Calculated properties

| compound | symmetry | case | measured | functional | remark | result |
|---|---|---|---|---|---|---|
| ZnGeN₂ (zinc germanium nitride) | R3̄m, rhombohedral | - | - | PET-MAD-S 1.6+D3(BJ) (machine-learned potential) | - | G_VRH 111.2 GPa; polycrystalline Young's modulus (Hill) 286.4 GPa; C11 458.8 GPa; C12 152.9 GPa; C13 90.85 GPa; C33 444.7 GPa |
| vanadium ruthenium nitride (VRuN) | P4/nmm, tetragonal | - | - | PBEsol | - | C33 502.1 GPa; C44 165.9 GPa; Hill-averaged Poisson ratio 0.263; longitudinal wave velocity of the polycrystalline aggregate 7.959 km/s; transverse wave speed c_T in a polycrystalline solid 4.513 km/s; Debye temperature derived from elastic moduli 687.4 K |
| gamma titanium aluminide | - | +3% (001) biaxial strain, out-of-plane dimension fixed | - | PET-OMAD-S (machine-learned potential) | without LO-TO splitting | highest Γ-point phonon frequency 278 cm^-1 |
| antifluorite rubidium selenide | Fm3̄m, cubic | (001) in-plane biaxial strain of -0.75% | - | LDA | - | effective mass of electrons 0.30 mₑ |
| 2H-tin disulfide | P3̄m1, trigonal | (0001) in-plane biaxial strain of -1% | unstrained SnS2 (2H (also labelled 1T), trigonal berndtite, P-3m1): C33 = 39 GPa (single crystal, 295 K, rho*v_L^2 from time-domain Brillouin scattering velocity) | PBE+D3(BJ) | - | C13 13.94 GPa; C33 31.53 GPa; C44 10.42 GPa; Hill-averaged Poisson ratio 0.243 |
| BaGaSnH | P3m1 | - | - | PBEsol | - | E_form -0.57 eV/atom |
| Nb₂SiAs | P6₃/mmc, hexagonal | - | - | revPBE | - | DOS within ~0.2 eV of E_F 0.406 states/eV per atom |
| BaMg2Sb2 | P-3m1 | - | - | LDA | - | G_VRH 27.56 GPa; polycrystalline Young's modulus (Hill) 68.05 GPa; C11 80.25 GPa; C12 24.89 GPa; C13 25.18 GPa |
| cubic aluminum nitride | F4̄3m, cubic | - | AlN (wurtzite, P63mc): bulk modulus = 210 GPa (300 K, adiabatic, derived from single-crystal stiffnesses) | PBEsol | - | compression modulus 201 GPa |
| 4H-silver | P6₃/mmc, hexagonal | pressurized to 7.5 GPa | Ag (Fm-3m) at ambient pressure: density = 10.5 g/cm³ (pure); Ag (P63/mmc) at ambient pressure: a = 2.886, c = 10 Å (diffraction) | PBEsol | - | length of lattice vector a 2.818 Å; c 9.187 Å; mass per unit volume 11.34 g/cm3; mean nearest-neighbour (NN) spacing 2.815 Å; minimum first-shell distance around Ag 2.815 Å; maximum first-shell Ag–neighbour separation r_max 2.818 Å |
| antifluorite lithium telluride | - | - | - | PBEsol on HSE06 bands with spin–orbit coupling | - | electron mobility (directional average, 300 K) 125.6 cm2/V·s; p-type carrier mobility at 300 K (orientational average) 49.35 cm2/V·s |
| zinc-blende SiGe | F-43m | - | - | GW (G₀W₀@PBE) | - | computed smallest valence-to-conduction band gap at the same k-point 2.471 eV |
| wurtzite beryllium oxide | P6₃mc, hexagonal | - | - | PBEsol on HSE06 bands with spin–orbit coupling | - | electron mobility (directional average, 300 K) 456.3 cm2/V·s; electron mobility perpendicular to the c axis at 300 K 458.5 cm2/V·s; c-axis electron mobility μ_n (300 K) 451.8 cm2/V·s |
| potassium palladium carbide (K₂PdC₂) | P3̄m1, trigonal | - | - | PBEsol | - | static dielectric constant ε_0 11.3 |
| NiAs-type SnCu | - | - | volume = 19.33 Å³/atom (diffraction) | PBEsol | - | volume per atom 18.3 Å³ per atom |
| scandium indium aluminum nitride (Sc₂InAlN₄) | R3̄m, rhombohedral | - | - | PET-OMAD-S (machine-learned potential) | - | volume per atom 10.8 Å³ per atom |
| zirconium niobium carbide (ZrNbC₂) | P4/mmm, tetragonal | - | - | PBEsol | - | longitudinal wave velocity of the polycrystalline aggregate 8.595 km/s; transverse wave speed c_T in a polycrystalline solid 5.205 km/s; Debye temperature derived from elastic moduli 752.4 K |
| MgGeN₂ (magnesium germanium nitride) | P3m1, trigonal | (0001) in-plane biaxial strain of +0.8% | - | PET-MAD-S 1.6 (machine-learned potential) | - | energy difference ΔE with respect to the unstrained lattice 1.574 meV atom⁻¹; mean in-plane stress (negative in compression) 2.582 GPa |
| calcite-type cadmium carbonate | - | - | - | PBEsol | - | min. optical phonon freq. at Γ (imag. as negative) 90.16 cm^-1; phonon thermal conductivity κ_ph in the plane normal to c at 300 K 4.461 W/mK; lattice thermal conductivity in the c direction at 300 K 4.047 W/mK |
| ordered Hf₀.₂₅Zr₀.₇₅N | I4/mmm, tetragonal | - | - | PBEsol | - | DOS within ~0.2 eV of E_F 0.308 states/eV per atom; G_VRH 162.3 GPa; polycrystalline Young's modulus (Hill) 406.7 GPa; C11 597.2 GPa; C12 114.1 GPa; C13 112.4 GPa |
| Na₄Cl₃F | Pm3̄m, cubic | - | - | PET-OMat-S (machine-learned potential) | doubtful: the cell and its end members may not have kept one structure | energy relative to the composition-weighted average of NaCl and NaF in their Fm3̄m forms 76.24 meV atom⁻¹ |
| Sr₃Ga₃SiGe₂H₃ | R3, rhombohedral | - | - | PBEsol | doubtful | mean nearest-neighbour (NN) spacing 2.105 Å |
| hexagonal diamond Si | P63/mmc | +1.5% uniaxial strain along [11-20] | unstrained Si (Fd-3m): volume = 20.02 Å³/atom (diffraction) | r²SCAN | - | volume per atom 20.3 Å³ per atom |
| Ca₆AsP₂I₃ | C2/m, monoclinic | - | - | PBEsol | doubtful | effective mass of electrons 0.43 mₑ |
| K2HgO2 | I4/mmm | - | - | PBEsol | - | C33 103.0 GPa; C44 10.84 GPa; Hill-averaged Poisson ratio 0.292; longitudinal wave velocity of the polycrystalline aggregate 3.307 km/s; transverse wave speed c_T in a polycrystalline solid 1.791 km/s; Debye temperature derived from elastic moduli 216.2 K |
| AlB₂N₂P | P3m1, trigonal | - | - | MACE-MPA-0 (machine-learned potential) | without LO-TO splitting | highest Γ-point phonon frequency 995 cm^-1 |
| wurtzite MgO | P63mc | - | MgO (Fm-3m): shear modulus = 128 GPa (recommended reference value G0, fully dense), Poisson's ratio = 0.185 (isotropic average of measured elastic constants), longitudinal speed of sound = 9.65 km/s (295 K, Voigt-Reuss-Hill average of measured elastic constants); MgO (cubic, Fm-3m): Young's modulus = 320 GPa; MgO (periclase, Fm-3m): transverse speed of sound = 6.05 km/s (298 K, isotropic aggregate (VRH)) | PBEsol | - | G_VRH 41.30 GPa; polycrystalline Young's modulus (Hill) 110.6 GPa; highest Γ-point phonon frequency of the simulation cell 543.3 cm^-1; Hill-averaged Poisson ratio 0.339; longitudinal wave velocity of the polycrystalline aggregate 7.738 km/s; transverse wave speed c_T in a polycrystalline solid 3.821 km/s |
| calcium magnesium antimonide (CaMg₂Sb₂) | P3̄m1, trigonal | (0001) in-plane biaxial strain of -1.5% | unstrained CaMg2Sb2 (P-3m1): volume = 28.51 Å³/atom (diffraction) | LDA | - | volume per atom 26.6 Å³ per atom |
| B1 hafnium nitride | - | uniaxially strained by -0.8% along [110] | unstrained HfN (Fm-3m): volume = 11.53 Å³/atom (diffraction) | r²SCAN | - | volume per atom 11.5 Å³ per atom |
| Pb₂ZnSe₂Te | I4/mmm, tetragonal | - | - | PET-MAD-S 1.6 (machine-learned potential) | - | E_form -0.50 eV/atom |
| Ti2AlCu | P4mm | - | - | PBE | - | mean Fermi velocity ⟨v_F⟩ 2.390 10⁵ m/s |
| TiV2B6 | R-3m | - | - | PBEsol | - | volume per atom 7.9 Å³ per atom |